DFT results

## Fe3 Ni5 (Pm)
EAM (force field) results
remark: without LO-TO splitting
top zone-centre optical mode: 309 cm^-1

## Pb2 S2 Se1 Sn1 (Imm2)
MACE-MPA-0 (machine-learned potential) results
remark: without LO-TO splitting
top zone-centre optical mode: 191 cm^-1

## Cd2 S3 Te1 Zn2 (P3m1)
DFT-PBE results
remark: without LO-TO splitting
top zone-centre optical mode: 312 cm^-1

## chalcopyrite cadmium germanium arsenide, +1.5% biaxial strain parallel to (001)
DFT-PBEsol results
remark: without LO-TO splitting
top zone-centre optical mode: 259 cm^-1
expt.: CdGeAs2 (I-42d): highest zone-centre phonon = 274 cm⁻¹ (at room temperature, by Raman scattering, on a slice of an ingot)

## As1 In2 P1 (P4̄m2)
DFT-PBEsol results
remark: without LO-TO splitting
top zone-centre optical mode: 299 cm^-1

## Ga6 N8 Si1 Zn1 (Pm)
GFN1-xTB (tight binding) results
remark: without LO-TO splitting
top zone-centre optical mode: 788 cm^-1

## SrCu2O3 (Cmmm), at 3 GPa
DFT (LDA) results
remark: without LO-TO splitting
top zone-centre optical mode: 637 cm^-1

## Ga1 In1 P2 (P3m1), -2.4% biaxial strain parallel to (0001)
DFT-r2SCAN results
remark: without LO-TO splitting
top zone-centre optical mode: 369 cm^-1
expt.: unstrained Ga1 In1 P2 (alloy, F-43m): highest zone-centre phonon = 372 cm⁻¹ (infrared transmission)

## Mg1 O2 Zn1 (P3m1)
PET-OMat-S (machine-learned potential) results
remark: without LO-TO splitting
top zone-centre optical mode: 517 cm^-1

## copper tungsten sulfide, two-dimensional crystal
rev-vdW-DF2 results
remark: without LO-TO splitting
top zone-centre optical mode: 441 cm^-1

## Ga1 In1 S2, two-dimensional crystal
DFT (LDA) results
remark: without LO-TO splitting
top zone-centre optical mode: 335 cm^-1

## WC-type niobium nitride, +1% biaxial strain parallel to (0001)
optB88-vdW results
remark: without LO-TO splitting
top zone-centre optical mode: 522 cm^-1

## W2MoSi6 (C222), +1% biaxial strain in the (001) plane
DFT-PBE results
remark: without LO-TO splitting
top zone-centre optical mode: 411 cm^-1

## O1-nickel dioxide (P3̄m1), +1% biaxial strain parallel to (0001)
PBE+D3(BJ) results
remark: without LO-TO splitting
top zone-centre optical mode: 618 cm^-1

## Li8 O6 Ta1 (R3̄)
PET-OMat-S (machine-learned potential) results
remark: without LO-TO splitting
top zone-centre optical mode: 677 cm^-1

## Ge1 P8 Si5 (Pm)
PET-OMAD-S (machine-learned potential) results
remark: without LO-TO splitting
top zone-centre optical mode: 544 cm^-1

## C15 SrRh₂
PET-MAD-S 1.6 (machine-learned potential) results
remark: without LO-TO splitting
top zone-centre optical mode: 210 cm^-1

## CsCl-type TiRu, +3.6% biaxial strain parallel to (111)
DFT-r2SCAN results
remark: without LO-TO splitting
top zone-centre optical mode: 237 cm^-1

## Ge1 Ti1 (F4̄3m), using the PbGe cell parameters
DFT-PBEsol results
remark: without LO-TO splitting
top zone-centre optical mode: 156 cm^-1

## C3 Ge2 Si4 Zr1 (P3m1)
MACE-MPA-0 (machine-learned potential) results
remark: without LO-TO splitting
top zone-centre optical mode: 799 cm^-1

## Si1 Sn1 (F4̄3m), -4.5% biaxial strain parallel to (111)
DFT-PBEsol results
remark: without LO-TO splitting
top zone-centre optical mode: 364 cm^-1

## Cr1 Fe1 Pd6 (I4mm)
SevenNet-0 (machine-learned potential) results
remark: without LO-TO splitting
top zone-centre optical mode: 184 cm^-1

## β-gallium(II) sulfide
DFT (LDA) results
remark: without LO-TO splitting
top zone-centre optical mode: 369 cm^-1
expt.: highest zone-centre phonon = 359 cm⁻¹ (layered hexagonal, Raman spectroscopy)

## Al2 Ga2 Lu1 O12 Sc3 (R3), uniaxial strain ε = +1.2% along [0001]
DFT-PBE results
remark: without LO-TO splitting
top zone-centre optical mode: 679 cm^-1